Computed values

Compound; Symmetry; Case; Method; Volume [Å3/atom]; measured
LaLu₂NO₂; P3̄m1, no. 164; -; r²SCAN; 14.3; -
TiNbCuAl₃; R3m, no. 160; -; r²SCAN; 15.0; -
BaPbBO₃Br; P3, no. 143; biaxially strained by +2.4% in the (0001) plane; PBEsol; 22.9; -
pyrite-type magnesium peroxide; -; -; r²SCAN; 9.4; -
rocksalt cadmium oxide; -; -; PET-OMAD-S (machine-learned potential); 13.0; volume = 12.95 Å³/atom (diffraction)
MgCdHg₂Se₄; Cm, no. 8; -; r²SCAN; 28.5; -
Sc₈Zr₂ZnHg; I4/mmm, no. 139; -; HSE06; 23.4; -
Ti₃TeSe₅; P31m, no. 157; -; HSE06+D3(BJ); 21.0; -
PdTeSe; P3m1, no. 156; -; TM; 21.7; -
Ag₃AlGa₂O₆; C2/m, no. 12; +2% [001] uniaxial strain; CHGNet 0.3.0 (machine-learned potential); 12.2; -
Sr₂Ni₃; P3̄m1, no. 164; -; PET-OMat-S (machine-learned potential); 24.6; -
HfAu₂In; P4/mmm, no. 123; -; HSE06; 19.7; HfAu2In (Fm-3m): volume = 17.28 Å³/atom (diffraction)
Hf2ZrPtS8; C2/m; -; r²SCAN; 22.3; -
TaRuCoMg; F4̄3m, no. 216; -; r2SCAN+rVV10; 14.1; -
C49 titanium disilicide; -; +4.5% [001] uniaxial strain; LDA; 14.0; unstrained TiSi2 (Fddd): volume = 14.14 Å³/atom (diffraction)
MgGeN2; I-42d; -; MS1; 11.7; -
BeZnS₂; R3m, no. 160; biaxially strained by +0.8% in the (0001) plane; r²SCAN; 17.2; -
CaLaAsTe; R3m, no. 160; -; PET-OMAD-S (machine-learned potential); 30.2; -
FeNi₃Al₄; P4/mmm, no. 123; biaxially strained by -1.2% in the (100) plane; HSE06; 11.5; -
CdSiPBi; I2₁2₁2₁, no. 24; -; BEEF-vdW; 27.9; -
Hf₂ZrSe₄Te₂; P3m1, no. 156; external pressure of 3 GPa; rev-vdW-DF2; 24.6; -
Zn₃In₂O₆; R3m, no. 160; -; PBEsol; 12.7; -
AgRbK₂OI₂; I4mm, no. 107; -; PET-MAD-S 1.6 (machine-learned potential); 34.4; -
ideal beta-cristobalite gallium phosphate; -; -; optB86b-vdW; 18.9; GaPO4 (P3121): volume = 12.60 Å³/atom (173 K, diffraction)